Computed values

LaScSi2O7 (C2) by PBEsol → electron band mass 2.07 m₀
Li2TiMoO6 (#146) by PBE (remark: doubtful) → electron band mass 1.67 m₀
triclinic Zr<sub>2</sub>Br<sub>5</sub>Cl<sub>3</sub> (P1), +2.4% biaxial strain in the (010) plane by PBE+D3(BJ) (remark: doubtful) → electron band mass 3.06 m₀
ZnWO4 (P2/c), +1% biaxial strain in the (100) plane by PBE (remark: doubtful) → electron band mass 1.33 m₀
BaSrTi2O6 (Fm-3m), +0.5% biaxial strain in the (001) plane by GLLB-SC → electron band mass 0.77 m₀
trigonal Sc<sub>2</sub>Ge<sub>2</sub>Te<sub>5</sub> (P-3m1), at 2 GPa by LDA (remark: doubtful: the gap is so narrow that the bands may be inverted) → electron band mass 0.41 m₀
trigonal ZrSiC<sub>2</sub> (P3m1) by PBEsol (remark: doubtful) → electron band mass 0.23 m₀
KTaO3 (Pm-3m), +0.8% biaxial strain in the (111) plane by PBEsol (remark: doubtful: the result may have an error that comes from the set-up or the analysis) → electron band mass 0.40 m₀; vs measured: unstrained KTaO3 (perovskite, Pm-3m): electron mass 0.8 m_e (density-of-states, Seebeck coefficient)
monoclinic hafnium zirconium selenide Hf<sub>3</sub>ZrSe<sub>8</sub> (C2/m), +2% biaxial strain in the (100) plane by PBE+D3(BJ) (remark: doubtful: the gap is so narrow that the bands may be inverted) → electron band mass 0.48 m₀
trigonal Sn<sub>3</sub>ZrS<sub>4</sub>Se<sub>4</sub> (P-3m1), on the lattice of Sn3GeS4Se4 by rev-vdW-DF2 → electron band mass 0.44 m₀
tetragonal cesium tantalum oxide Cs<sub>3</sub>TaO<sub>8</sub> (I-42m), +1.5% biaxial strain in the (110) plane by r2SCAN → electron band mass 1.16 m₀
cubic Cs<sub>2</sub>NaInCl<sub>6</sub> (cesium sodium indium chloride) (Fm-3m) by optB88-vdW → electron band mass 0.44 m₀
GaAlO3 (Cm), +3% uniaxial strain along [100] by PBE → electron band mass 0.30 m₀
monoclinic hafnium zirconium sulfide Hf<sub>3</sub>ZrS<sub>8</sub> (C2/m), +3% biaxial strain in the (100) plane by PBE+D3(BJ) (remark: doubtful) → electron band mass 0.67 m₀
hexagonal diamond Si (P63/mmc), +1% biaxial strain in the (10-10) plane, other dimensions held by SCC-DFTB (tight binding) → electron band mass 0.09 m₀; vs measured: unstrained Si (Fd-3m): electron mass 0.26 mₑ (a conductivity mass)
rhombohedral BiAsSe<sub>2</sub>Te (R3m) by r2SCAN+D3(BJ) (remark: doubtful) → electron band mass 0.14 m₀